Computed values

LDA run on tetragonal Ta4FeP [P4/mcc] (remark: doubtful: it includes the strain energy of another functional's geometry) finished: heat of formation = -0.47 eV/atom
PBEsol run on FeB-type TiSi finished: heat of formation = -0.85 eV/atom; vs expt.: formation enthalpy -39.2 kcal/mol (298 K)
rVV10 run on SiP, free-standing 2D crystal, two monolayers stacked with a 180° twist, phosphorus above silicon finished: computed band gap = 1.01 eV
r²SCAN run on NaNbO3 [P4mm] finished: average volume per atom = 12.4 Å^3/atom; vs expt.: NaNbO3 (Pbcm): volume 11.89 Å³/atom (diffraction)
r²SCAN-L run on orthorhombic WCrNi [Imma] finished: electronic density of states near the Fermi level (within about 0.4 eV) = 1.122 states/eV per atom
PET-OMat-S (machine-learned potential) run on orthorhombic ordered Cs0.5Rb1.5PtBiSb [Amm2], m/n superlattice, m = 1, n = 1 finished: highest zone-center phonon frequency of the computed cell = 205.2 cm^-1
LDA (VWN) run on orthorhombic Nb5Mn [Cmmm] finished: electronic density of states near the Fermi level (within about 0.4 eV) = 1.058 states/eV per atom
r²SCAN run on monoclinic Cs2CAs2 [C2/m] (remark: doubtful) finished: CBM effective mass = 1.20 m₀
PBEsol run on tetragonal NbVFe [P4/mmm], m/n superlattice, m = 1, n = 1 finished: density = 8.124 g/cm3, mean nearest-neighbor separation = 2.565 angstrom, cell parameter a = 2.993 angstrom, c-axis lattice parameter = 9.112 angstrom, average distance from V to its 14 nearest neighbors = 2.766 angstrom, average distance from Nb to its 14 nearest neighbors = 2.805 angstrom
HSE06 run on tetragonal LaYMgAl [P4mm] finished: electronic density of states near the Fermi level (within about 0.4 eV) = 0.522 states/eV per atom
r²SCAN run on orthorhombic CuNiO2 [Pmmm], m/n superlattice, m = 3, n = 3 finished: average distance from Ni to its 4 nearest neighbors = 1.871 angstrom
PBEsol run on tetragonal Co2AgAl [P4/mmm] finished: cell parameter a = 3.713 angstrom, c-axis lattice parameter = 3.637 angstrom, density = 8.368 g/cm3, mean nearest-neighbor separation = 2.599 angstrom, average distance from Al to its 12 nearest neighbors = 2.608 angstrom